[DFT-PBEsol] AlH3 (No. 167) (remark: without LO-TO splitting): ω_max(Γ) = 1934 cm^-1
[DFT-PBEsol] antifluorite K2S, uniaxially strained by +2% along [111] (remark: without LO-TO splitting): ω_max(Γ) = 167 cm^-1
[PET-OMAD-S (machine-learned potential)] ZrPd2Si2 (I4/mmm) (remark: without LO-TO splitting): ω_max(Γ) = 548 cm^-1
[DFT-PBEsol] Ga-I, under 20 GPa pressure (remark: without LO-TO splitting): ω_max(Γ) = 322 cm^-1 [experimental value: Ga (Cmce) at ambient pressure: highest zone-centre phonon = 246 cm⁻¹ (Raman scattering)]
[AM05] SnHfC2 (No. 115) (remark: without LO-TO splitting): ω_max(Γ) = 672 cm^-1
[DFT-r2SCAN] antifluorite SnMg2 (No. 225), (001) in-plane biaxial strain of +3% (remark: without LO-TO splitting): ω_max(Γ) = 231 cm^-1 [experimental value: unstrained SnMg2 (antifluorite, Fm-3m): highest zone-centre phonon = 221 cm⁻¹ (ceramic, 300 K, Raman spectroscopy)]
[DFT-PBEsol] AlB2-type TiB2 (No. 191) (remark: without LO-TO splitting): ω_max(Γ) = 902 cm^-1
[PET-OMat-S (machine-learned potential)] HgZnSTe (R3m) (remark: without LO-TO splitting): ω_max(Γ) = 275 cm^-1